We ran PET-OMat-S (machine-learned potential) on Ag5Ge2 in R-3m (+1% biaxial strain in the (10-10) plane) and found that its energy difference ΔE with respect to the unstrained lattice is 0.591 meV atom⁻¹ and its mean in-plane normal stress in the tension-positive convention is 0.521 GPa. We ran PBE on CuNiCo in P3m1 and found that its electronic DOS in a window of about ±0.2 eV centered on the Fermi energy is 1.122 states/eV per atom, its ⟨vF⟩ is 2.913 10⁵ m/s, its spin polarization ratio near the Fermi energy is -69.03 % and its maximum spin magnetic moment on a single atom is 1.654 μB. When PbSn₂Si in Pmm2 is calculated with PET-OMat-S (machine-learned potential), the Hill shear modulus is 18.38 GPa and the Hill-averaged Young's modulus is 47.43 GPa. We ran PBE on zinc-blende aluminum nitride (+2% uniaxial strain along [001], other dimensions held) and found that its static k value is 8.8. Experiment gives AlN (F-43m) a static permittivity of 8.07 (film, from the ellipsometric dielectric function). We ran LDA on Zn₃LuPAs₂ in P6̄m2 and found that its ρ is 5.497 g/cm^3, its average nearest-neighbor distance ⟨dNN⟩ is 2.362 Å, its unit cell dimension a is 4.335 Å, its c is 10.24 Å and its mean distance between the lutetium site and the 3 closest atoms is 2.503 Å. When EuBa₃Si₈ in Cmmm is calculated with PBEsol, the formation energy per atom is -0.41 eV per atom. When Pb₂RbTlI₆ in P4/mmm is calculated with PBE, the calculated direct band gap is 1.393 eV. When TiCu₄S₄ in I4̄2m (-4.5% biaxial strain in the (001) plane) is calculated with PBEsol, the energy difference ΔE with respect to the unstrained lattice is 30.64 meV atom⁻¹ and the mean in-plane normal stress in the tension-positive convention is -6.651 GPa. We ran PBEsol on In3PAsSb in Cm (remark: without LO-TO splitting) and found that its highest phonon wavenumber at q = 0 (without LO–TO splitting) is 303 cm⁻¹. We ran PBEsol on ordered Sr₀.₂₅Ca₀.₇₅F₂ in Pm3̄m (+2% uniaxial strain along [111]) and found that its static k value is 8.1. We ran r2SCAN on Pb₃La₅ in P6₃/mcm and found that its V/N is 35.5 A^3/atom. When tetragonal zinc phosphide (+1.6% biaxial strain in the (001) plane, other dimensions held) is calculated with PBE (remark: doubtful: the gap is so narrow that the bands may be inverted), the CBM effective mass is 0.15 mₑ. When galena (lead sulfide) (+1.5% uniaxial strain along [001], other dimensions held) is calculated with PBEsol (remark: without LO-TO splitting), the highest phonon wavenumber at q = 0 (without LO–TO splitting) is 74 cm⁻¹. Measurements on unstrained PbS (Fm-3m) find a highest zone-centre phonon of 65.04 cm⁻¹ (300 K, zone-centre TO phonon). When tantalum pentoxide in Cm (+1.5% uniaxial strain along [001]) is calculated with PBEsol, the orientationally averaged effective hole mass (harmonic average) is 2.181 mₑ. When Co₂Mn₃O₅ in R3̄m (-1.5% biaxial strain in the (11-20) plane) is calculated with rigid-ion Morse (force field), the V/N is 10.2 A^3/atom. We ran r2SCAN on AlIn₂PAs₂ in Imm2 (+1.5% shear strain between [010] and [001]) and found that its orientationally averaged effective hole mass (harmonic average) is 0.176 mₑ, its energy difference ΔE with respect to the unstrained lattice is 0.841 meV atom⁻¹ and its τ_shear is 0.705 GPa.